Te2SO7 (Pmn21) by r²SCAN+D4 => compression modulus 36 GPa
Ni3Sb2Te2 (Cm) by DFT (r2SCAN) => atomic volume 19.8 Å³/atom
Br5NORb2Ru (Pnma) by r²SCAN+rVV10 => ΔEf -1.12 eV/atom
Ga4O9Sr3 (P-1) by DFT (r2SCAN) => ρ 4.70 g/cm3, energy above the lowest-energy combination of other phases -9 meV/atom, cohesive energy (E_coh) 5.19 eV/atom
BiO6VZn2 (P-1) by DFT (r2SCAN) => ΔEf -1.92 eV/atom
Ag2Th2Zn15 (R-3m) by DFT (r2SCAN) => calculated band gap Eg 0.00 eV
Cd2CuGaS3Se (Cm) by DFT (r2SCAN) => ΔEf -0.71 eV/atom
Cu2O5V(011) surface (P2_1/c) by r²SCAN+U+rVV10 => VBM depth below vacuum 7.67 eV
NbNi2ScSn2 (I-42d) by TASK => calculated Eg^dir − Eg (TASK) 0.00 eV
In4P4SZn (R3m), Ca interstitial by the study of a defect (r²SCAN, against HSE06's band edges) => defect formation energy for a midgap Fermi level, minimized over the allowed atomic chemical potentials 0.94 eV, interstitial formation energy at mid-gap (elemental reference) -2.02 eV
ErNiO3 perovskite (P2_1/c) by r²SCAN+U => ρ 8.77 g/cm3, energy above the lowest-energy combination of other phases -20 meV/atom
Ba6GaZn2 (Fmmm) by r²SCAN+rVV10 => atomic volume 42.5 Å³/atom
AsSSc2 (P6_3/mmc) by DFT (r2SCAN) => shear modulus 67 GPa, E 163 GPa
Cu3Ga2Pd3(001) surface (Pmmm) by DFT (r2SCAN) => surface energy σ 1.57 J m⁻²
Ca2CdO6Te (P2_1/c) by r²SCAN+rVV10 => shear modulus 59 GPa, E 155 GPa
Ge3Sr (I4/mmm) by DFT (r2SCAN) => net spin moment 0.00 μB per atom
changchengite (BiIrS) by DFT (r2SCAN) => compression modulus 137 GPa
AuScO2 (P63/mmc) by DFT (r2SCAN) => ρ 8.21 g/cm3, energy above the lowest-energy combination of other phases 12 meV/atom
Ba2LaPaO6 (Fm-3m), (100) surface by DFT (r2SCAN) (remark: perhaps lowered by a distortion) => surface energy σ 0.76 J m⁻²
As3Sc4Te (Cmmm) by DFT (r2SCAN) => elongation of the Wulff shape 1.02, particle flatness (Wulff model) 1.01, Wulff area ratio A_{hkl}/A_total for the dominant form 67 %, weighted surface energy of the Wulff shape 0.612 J m⁻², formation energy ΔEf for a 5 nm crystallite -1.420 eV/atom, equilibrium morphology sphericity 0.81
orthorhombic N4Zr3, Ne interstitial by DFT (r2SCAN) => interstitial neon binding energy -3.31 eV, relaxation volume of one Ne interstitial 7.5 Å3, M_tot(host cell + one Ne atom) − M_tot(host cell) 0.00 μ_B
CuScSrTe3(011) surface (Cmcm) by HSE06, as a correction to r²SCAN+rVV10 => ionization energy (HSE06) 5.11 eV, electron affinity (EA) from the HSE06 hybrid functional 4.35 eV
NbTe3 (Cmcm), scheme: MBD-FI, parts: layers by HSE06 without dispersion (on r²SCAN+D4's structures) => exfoliation energy per unit area from dispersion-uncorrected HSE06 4.9 meV/Å²
BaCrO4 (Pnma) by DFT (r2SCAN) => compression modulus 55 GPa [lab value: bulk modulus 53 GPa (high-pressure X-ray diffraction in methanol-ethanol)]